Simulation summary

According to DFT (r2SCAN), Ba4Te3Se (Pm-3m) (on the lattice of Ba4PoTe3) has a nearest-neighbor distance averaged over all atoms of 3.549 Å and an average Se-site bond length (6 nearest neighbors) of 3.549 Å.
According to DFT (r2SCAN), Fr2AsCl5 (I4mm) (+1.5% biaxial strain in the (001) plane) has an atomic volume of 37 Å³ per atom.
At the MN12-SX level, MgScPt (Cmcm) shows a theoretical VBM–CBM gap of 0.0 eV.
At the PET-OMAD-S (machine-learned potential) level, Ni₂PdVGe₂ (P4mm) shows an atomic volume of 13 Å³ per atom.
According to DFT (PBEsol), Au₂Nb₃ (I4/mmm) (+3% uniaxial strain parallel to [100]) (remark: without LO-TO splitting) has a highest phonon wavenumber at q = 0 (without LO–TO splitting) of 245 cm⁻¹.
At the DFT (LDA) level, InAl2GaSb4 (I-4) shows a bulk modulus K of 54 GPa.
According to DFT (r2SCAN), SnGa₂Te (I4̄2d) (remark: doubtful: the gap is so narrow that the bands may be inverted) has an electron effective mass m* of 0.02 m0.
According to BEEF-vdW, CdI2-type SiS₂ (P3̄m1) (-1% uniaxial strain parallel to [112̄0]) (remark: without LO-TO splitting) has a highest phonon wavenumber at q = 0 (without LO–TO splitting) of 568 cm⁻¹. In the lab, unstrained SiS2 (bulk chain structure of edge-sharing tetrahedra, Ibam) shows a highest zone-centre phonon of 630 cm⁻¹ (Raman).